First-principles data

Cs2TeBr4I2 (space group I4/mmm)
functional: LDA
mean electron effective mass: 0.27 electron masses

AgCu2Ti (space group I-4m2)
functional: PBEsol
lowest optical phonon at the zone centre (negative if imaginary): 143.1 cm⁻¹
resistivity from phonons at 300 K (in the basal plane): 27.31 μΩ cm
resistivity from phonons at 300 K (along c): 61.42 μΩ cm
electron-phonon coupling constant λ: 0.386
electrons' mean free path at 300 K: 3.777 nm

tetragonal lanthanum niobate (space group I4<sub>1</sub>/a), ε<sub>biax</sub> = +1.6% in the (001) plane
functional: WC
energy relative to the unstrained cell: 5.457 meV/atom
mean in-plane stress, positive in tension: 3.902 GPa

monoclinic Mg<sub>2</sub>SSe<sub>4</sub>TeZn<sub>4</sub> (space group C2/m)
functional: r2SCAN+rVV10
formation energy: -0.8 eV per atom

Zn2PN3 (space group Cmc21), +2% uniaxial strain along [100]
functional: r2SCAN
computed band gap: 3.1 eV
observed: unstrained Zn2PN3 (Cmc21): band gap = 3.7 eV (powder, diffuse reflectance)

NbPt (space group Pmma), +1.6% uniaxial strain along [001]
functional: optB86b-vdW
computed band gap: 0.0 eV
observed: unstrained NbPt (phase not stated): band gap = 0 eV (a metal, no gap)

orthorhombic CdPbSe<sub>3</sub>Sn<sub>2</sub>Te (space group Pmmm)
functional: PET-MAD-S 1.6 (machine-learned potential)
formation energy: -0.5 eV per atom

monoclinic Al<sub>2</sub>CuPdZr<sub>2</sub> (space group C2/m)
functional: PBEsol
remark: without LO-TO splitting
highest zone-center phonon frequency: 426 cm⁻¹

tetragonal Ag<sub>4</sub>AuNi (space group P4/mmm)
functional: PBEsol+DMFT
largest lasting moment of a d shell in the paramagnet: 0.425 μB
largest instantaneous moment of a d shell: 0.998 μB
mass enhancement of the quasiparticles: 1.897

trigonal Al<sub>3</sub>GaIn<sub>2</sub>P<sub>6</sub> (space group P3m1)
functional: PET-OMat-S (machine-learned potential)
bulk modulus: 72 GPa

orthorhombic Ir<sub>2</sub>RuW (space group Cmcm)
functional: r2SCAN
bulk modulus: 370 GPa

rhombohedral BiSb<sub>7</sub> (space group R3m)
functional: r2SCAN
bulk modulus: 33 GPa

orthorhombic In<sub>2</sub>LaN<sub>4</sub>Sc (space group Cmmm)
functional: PET-OMat-S (machine-learned potential)
volume: 14 Å³ per atom

orthorhombic Fe<sub>3</sub>GaIn<sub>2</sub>Nb<sub>3</sub>Ni<sub>3</sub> (space group Imm2)
functional: r2SCAN
net magnetic moment: 0.5 μB per atom

tetragonal Ge<sub>2</sub>Pd<sub>2</sub>Y (space group I4/mmm), ε_[100] = +1%, uniaxial
functional: PBEsol
remark: without LO-TO splitting
highest zone-center phonon frequency: 269 cm⁻¹

half-Heusler ZrIrAs (space group F-43m)
functional: SCAN
formation energy: -1.2 eV per atom

tetragonal Nb<sub>2</sub>VZn (space group P4/mmm)
functional: rSCAN
density of states within about 0.2 eV of the Fermi level: 0.824 states/eV per atom
mean Fermi velocity: 3.453 10⁵ m/s

orthorhombic Ba<sub>2</sub>O<sub>3</sub>Sr (space group Immm), ε_[010] = +3%, uniaxial
functional: PBEsol
lowest optical phonon at the zone centre (negative if imaginary): -88.45 cm⁻¹
mean electronic relative permittivity: 4.167
long-wavelength refractive index (mean over directions): 2.041

monoclinic CsGaSe<sub>2</sub> (space group C2/c)
functional: PBEsol
mean electronic relative permittivity: 4.582
long-wavelength refractive index (mean over directions): 2.141

full-Heusler Co<sub>2</sub>GaMn, +4.5% strain along [111], no Poisson relaxation
functional: LAK
density of states within about 0.2 eV of the Fermi level: 0.964 states/eV per atom
mean Fermi velocity: 2.797 10⁵ m/s
spin polarisation near the Fermi level: -56.38 %
largest spin moment on one atom: 3.263 μB
observed: unstrained Co2GaMn (L21, Fm-3m): ordered moment = 3 μB (for Mn)

HfZrMo2 (space group Fm-3m)
functional: r2SCAN
volume: 18 Å³ per atom

tetragonal CoMn<sub>2</sub>Zn (space group P4mm)
functional: HSE06
net magnetic moment: 2.7 μB per atom

rhombohedral BeSe<sub>4</sub>Zn<sub>3</sub> (space group R3m)
functional: HSE06
density: 5.000 g/cm³
mean distance to the nearest neighbour: 2.374 Å
lattice constant a: 3.935 Å
lattice constant c: 38.70 Å
mean distance from the Be site to its 4 nearest neighbours: 2.327 Å

tetragonal S<sub>4</sub>TeZn<sub>5</sub> (space group I-4)
functional: PBEsol
elastic Debye temperature: 317.3 K

BaPdZn2 (space group R3m)
functional: PBEsol
bulk modulus: 52 GPa

rhombohedral BaHfLaO<sub>6</sub>Sc (space group R3)
functional: r2SCAN
mean electron effective mass: 0.75 electron masses

hexagonal Pt<sub>2</sub>SrZn<sub>3</sub> (space group P6/mmm)
functional: HSE06
density of states within about 0.2 eV of the Fermi level: 0.322 states/eV per atom
shear modulus (Hill average): 42.14 GPa
Young's modulus (Hill average): 110.3 GPa
elastic constant C11: 133.5 GPa
elastic constant C12: 51.60 GPa
elastic constant C13: 83.08 GPa

tetragonal Al<sub>4</sub>PdSi (space group P4/mmm)
functional: PET-OMat-S (machine-learned potential)
volume: 18 Å³ per atom

cubic calcium gallate (space group Fd-3m)
functional: GFN1-xTB (tight binding)
volume: 11 Å³ per atom
observed: CaGa2O4 (P21/c): volume = 13.29 Å³/atom (diffraction)

orthorhombic AlNi<sub>5</sub> (space group Cmmm), ε_[001] = -4.5%, uniaxial
functional: PBEsol
net magnetic moment: 0.2 μB per atom

YBO3 (space group P21/m), on the lattice of LaBO3
functional: HSE06
computed smallest direct gap: 6.110 eV

rhombohedral Ge<sub>2</sub>NiPtSi<sub>2</sub> (space group R-3m)
functional: HISS
computed band gap: 0.0 eV